Calculated properties

| Crystal | Space group | System | Functional | Remark | Result | lab value |
|---|---|---|---|---|---|---|
| MoWSb2 | P-3m1 | on the lattice of CrWSb2 | GGA-PBEsol | - | net spin moment 0.05 μB per atom | - |
| FeCoPtNi | Pmmm | - | GGA-PBE | - | net spin moment 1.38 μB per atom | FeCoPtNi (alloy, Fm-3m): saturation moment per atom = 1.452 μB (50 K, isothermal magnetization) |
| NbMoSe3S | P3m1 | - | PBE+D3(BJ) | - | average volume per atom 19.8 Å³ per atom | - |
| rock salt LaSe | - | - | SevenNet-l3i5 (machine-learned potential) | without LO-TO splitting | highest-frequency Γ mode without LO–TO splitting 170 cm-1 | - |
| HfSi4C5 | P3m1 | - | GFN1-xTB (tight binding) | - | lowest zone-centre optic mode frequency (negative when imaginary) 54.56 cm-1 | - |
| ordered Sn0.5Ge0.5 | I-4m2 | - | LDA (VWN) | - | average DOS within approximately ±0.2 eV of the Fermi level 0.433 states/eV per atom; average Fermi velocity 12.28 10⁵ m/s | - |
| ScYAl2N4 | Pm | - | PET-OMat-S (machine-learned potential) | - | compression modulus 141 GPa | - |
| zinc-blende ZnSe | F-43m | +1% uniaxial strain along [111] | B3PW91 | - | calculated smallest valence-to-conduction band gap at the same k-point 2.489 eV | unstrained ZnSe (F-43m): band gap = 2.58 eV (298 K, direct) |
| GdCo5 | P6/mmm | -3% uniaxial strain along [0001] | SevenNet-0 (machine-learned potential) | - | average volume per atom 13.9 Å³ per atom | unstrained GdCo5 (P6/mmm): volume = 14.12 Å³/atom (diffraction) |
| FePtPdNi | Pmmm | - | GGA-PBE | - | lowest zone-centre optic mode frequency (negative when imaginary) 111.4 cm-1 | - |
| ZnGeSe2 | - | two-dimensional (2D) nanosheet | PET-OMat-S (machine-learned potential) | - | formation energy per atom -0.34 eV/atom | - |
| MnFeP2S6 | C2 | - | rev-vdW-DF2 | - | average DOS within approximately ±0.2 eV of the Fermi level 0.718 states/eV per atom; spin polarisation near the Fermi level -3.27 %; maximum local spin moment 3.861 μB | - |